Calculated properties

The (110) face of PtNiCuZn in Pmm2 (8.7 Å thick) was studied in GGA-PBE, where its computed energy band gap equals 0.00 eV.
Within DFT-LDA, Rb2B2SeS5 in P2_1 is found to have an electron band mass of 1.40 m₀.
Pb3SnTe3S in P4/mmm was studied in LDA (VWN) (remark: doubtful: it includes the strain energy of another functional's geometry), where its energy relative to the composition-weighted average of Pb3SnS4 and Pb3SnTe4 in their P4/mmm forms equals 63.44 meV per atom.
A sheet of BN in Fmm2 (2 layers) was studied in r2SCAN meta-GGA, where its ionization energy equals 5.98 eV.
Within PET-OMAD-S (machine-learned potential), a two-dimensional crystal of Sc3Sb5Te12 (remark: doubtful: the cell and its end members may not have kept one structure) is found to have a mixing enthalpy ΔH_mix with respect to Sc2Te3 and Sb2Te3 in the same 2D structure of -2.081 meV per atom.
Within GGA-PBEsol, the neutral carbon interstitial (C_i) in nickel monosilicide in Pmmn (32 atoms per supercell) is found to have a maximum change in position of a host atom of 0.563 Å.
The (11-20) face of BeGeAs2 in R3m (9.7 Å thick) was studied in GGA-PBEsol, where its ionization energy equals 5.07 eV.
Within r2SCAN meta-GGA, the (001) face of rock-salt lanthanum monoarsenide in Fm-3m (15.3 Å thick) is found to have an E_vac − E_CBM of 3.75 eV.
Within GGA-PBE, a neutral oxygen vacancy defect (Vac_O) (site 3 of 3) in Rh3IrO8 in C2/m (24 atoms per supercell) is found to have a density of states within about 0.4 eV of the Fermi energy of 0.589 states/eV per atom.
Ga2AlN3 in P3m1 was studied in GLLB-SC, where its computed energy band gap equals 3.82 eV. Experimentally, Ga2AlN3 (alloy, P63mc) has a band gap of 4.09 eV (film, photoluminescence peak).
Within PW91, the (010) surface of PdNiGe2 in P21/m (5.3 Å film) is found to have a density of states within about 0.2 eV of the Fermi energy of 0.441 states/eV per atom.
Within PBE+D3, In2GaPAs2 in Imm2 (remark: doubtful: it includes the strain energy of another functional's geometry) is found to have an enthalpy of formation of -0.27 eV atom⁻¹.
The (110) face of zinc-blende SiGe (H-terminated 7.9 Å slab) was studied in GGA-PBEsol, where its E_vac − E_CBM equals 3.39 eV.
KInGa2 in Fm-3m was studied in MACE-MPA-0 (machine-learned potential) (remark: doubtful: the cell and its end members may not have kept one structure), where its energy relative to the composition-weighted average of KIn3 and KGa3 in their Fm-3m forms equals -27.36 meV per atom.
Within GGA-PBE, carbon substituting for nitrogen (C_N) (site 5 of 6) in GaAl5N6 in P3m1 (5.56% C doping) is found to have a net μ_spin per cell of 1 μB and a max. atomic spin moment ms of 0.344 μB.
Cl substituting for O (next to 1 Ga) in ZnTlGaO4 in R3m (1 in 16) was studied in PBE+D4, where its computed highest occupied to lowest unoccupied eigenvalue gap equals 0.000 eV.
Gallium substituting for aluminum (Ga_Al) in A15 V3Al (12.5% Ga doping) was studied in GGA-PBEsol, where its cell parameter a equals 4.762 Å, its average distance from the dopant site to its 12 nearest neighbors equals 2.663 Å and its volumetric strain based on volume per atom equals -0.171 %.
Within GGA-PBEsol, a neutral carbon vacancy defect (Vac_C) (site 3 of 4) in ZrTa7C8 in I4/mmm (32-atom host supercell, chemical potentials taken from the elemental phases) is found to have an energy of formation of 0.72 eV.
Within PW91, the (110) face of cobalt mononitride in F-43m (6.0 Å thick) is found to have an E_vac − EF of 5.13 eV.
Bismuth substituting for tin (Bi_Sn) in MgSnSb2 in R3m (1/7 substitution) was studied in r2SCAN meta-GGA (remark: doubtful), where its density of states within about 0.4 eV of the Fermi energy equals 0.202 states/eV per atom.
The (10-10) face of wurtzite cadmium(II) telluride (16.2 Å thick) was studied in HSE06 hybrid DFT, where its E_vac − E_CBM equals 3.95 eV. In experiments on CdTe (zinc blende, F-43m), the electron affinity is 4.28 eV (300 K).
Within GGA-PBEsol, gallium substituting for silicon (Ga_Si) in beta-NaFeO2-type magnesium silicon nitride (1/8 substitution) (remark: doubtful: the moment doesn't fit the electron count, so bands are partly filled on this k-mesh) is found to have a net μ_spin per cell of 0.841 μB and a max. atomic spin moment ms of 0.092 μB.
The (110) face of Na2HgSn in F-43m (7.6 Å thick) was studied in GGA-PBE, where its E_vac − EF equals 2.53 eV.
Within HSE06 hybrid DFT, silicon substituting for phosphorus (Si_P) (site 1 of 2) in a sheet of AgP2BiS6 (1/6 substitution) (remark: doubtful) is found to have an ionization energy of 6.80 eV.